Calculated properties

vdW-DF-cx, Reuss's bound, as under hydrostatic pressure gives NaNO2 (Imm2) a bulk modulus of 23 GPa. When it is measured, the bulk modulus is 21.9 GPa (single crystal, diamond-anvil single-crystal XRD). r2SCAN+D4 predicts that D03 GaFe3 has a net magnetic moment of 1.9 μB per atom. r2SCAN+rVV10 gives Fe5Tb3O12 garnet a bulk modulus of 173 GPa. vdW-DF3-opt2 predicts that In2SrAs2 (P6_3/mmc) has a formation energy of -0.6 eV per atom. r2SCAN, corrected for spin-orbit coupling gives cubic vacancy-ordered double perovskite Rb2TeI6 a theoretical least direct gap of 1.57 eV. vdW-DF2 predicts that Sn3Y5 (P6_3/mcm) has a net magnetic moment of 0.0 μB per atom. r2SCAN+D4 gives AlSb (F-43m) a highest phonon at Γ with LO-TO splitting of 337 cm⁻¹ and a LO phonon at Γ of 337 cm⁻¹. Experiment gives it a zone-centre LO phonon of 341 cm⁻¹ (strain-free, Raman scattering). PET-OMATPES (a learned potential that was trained on r2SCAN), at its own relaxed structure and not DFT's gives LiBO2 (P2_1/c) a volume of 9 Å³ per atom. When it is measured, the volume is 9.26 Å³/atom (diffraction). revPBE predicts that columbite-(Mn) (Nb2MnO6) has a theoretical least direct gap of 1.82 eV. r2SCAN meta-GGA predicts that fluorite-type LaH2 has a lattice constant a of 5.666 Å. Experiment gives LaH2 (Fm-3m) a = 5.658 Å (diffraction). B3LYP predicts that beta-AlNi has a formation energy of -0.7 eV per atom. When AlNi (Pm-3m) is measured, the formation enthalpy is -117 kJ/mol. MACE-MPA-0 (a learned potential that was trained on PBE), at its own relaxed structure and not DFT's predicts that Au2Sc (I4/mmm) has a formation energy of -0.8 eV per atom. Measurements on it find a formation enthalpy of -250.2 kJ/mol (high-temperature direct synthesis calorimetry).